compound; symmetry; system; functional; result; lab value
hexagonal NbPI; P-6m2; constrained to the CrPI lattice; LDA; density of states within about 0.2 eV of the Fermi level 0.900 states/eV per atom; -
tetragonal RuZrSr2O6; I4/m; under uniaxial strain of -2% in the [001] direction; MACE-MPA-0 (machine-learned potential); volume 13.4 Å³/atom; -
Cs2O; Pnnm; -; PBEsol; formation energy -1.01 eV/atom; Cs2O (R-3m): formation enthalpy -345.9 kJ/mol (298 K, thermochemical tables)
14H-SiC; -; biaxially strained by +1% in the (0001) plane; GFN1-xTB (tight binding); mean electron effective mass 0.63 m_e; unstrained SiC (α, wurtzite, P63mc): electron mass 0.6 m_e